According to PET-OMat-S (machine-learned potential), the point defect V_Ge^{0} (next to 1 Ge and 3 Si) in ordered Si0.5Ge0.5 [Cm, #8] (Si-rich limit, 36-atom supercell) has a defect formation enthalpy ΔH_f of 3.3 eV.
According to DFT-PBE, TiAl2 [Cmmm, #65] has a volume of 16 A^3/atom. As measured, TiAl2 (Cmmm) has a volume of 16.09 Å³/atom (diffraction).